[r²SCAN, at 300 K with vibrations] HfMoGe (Pnma): phonon-corrected volume V at 300 K from the r2SCAN meta-GGA = 17.20 A^3/atom
[r²SCAN, at 300 K with vibrations] Hf3GeO8 (I-42m): phonon-corrected volume V at 300 K from the r2SCAN meta-GGA = 10.93 A^3/atom
[r²SCAN, at 300 K with vibrations] B2 TiRu (Pm-3m, No. 221): phonon-corrected volume V at 300 K from the r2SCAN meta-GGA = 14.51 A^3/atom [experimental value: volume 14.42 Å³/atom (diffraction)]
[r²SCAN, at 300 K with vibrations] Ca2LaSi4 (Immm): phonon-corrected volume V at 300 K from the r2SCAN meta-GGA = 23.01 A^3/atom
[r²SCAN, at 300 K with vibrations] BaTb2MgO5 (Pnma, No. 62): phonon-corrected volume V at 300 K from the r2SCAN meta-GGA = 14.14 A^3/atom
[r²SCAN, at 300 K with vibrations] Y3GaO6 (Cmc2_1, No. 36): phonon-corrected volume V at 300 K from the r2SCAN meta-GGA = 13.41 A^3/atom
[r²SCAN, at 300 K with vibrations] LuTiTaO6 (Pna21): phonon-corrected volume V at 300 K from the r2SCAN meta-GGA = 11.54 A^3/atom
[r²SCAN, at 300 K with vibrations] Sc4Ga3Si (Pmm2): phonon-corrected volume V at 300 K from the r2SCAN meta-GGA = 19.67 A^3/atom